hexagonal BaHfSi3O9 (space group P-6c2, hexagonal)
functional: PBEsol ΔSCF, scaled to measurement
estimated energy of Ce³⁺'s lowest 4f-5d absorption: 3.77 eV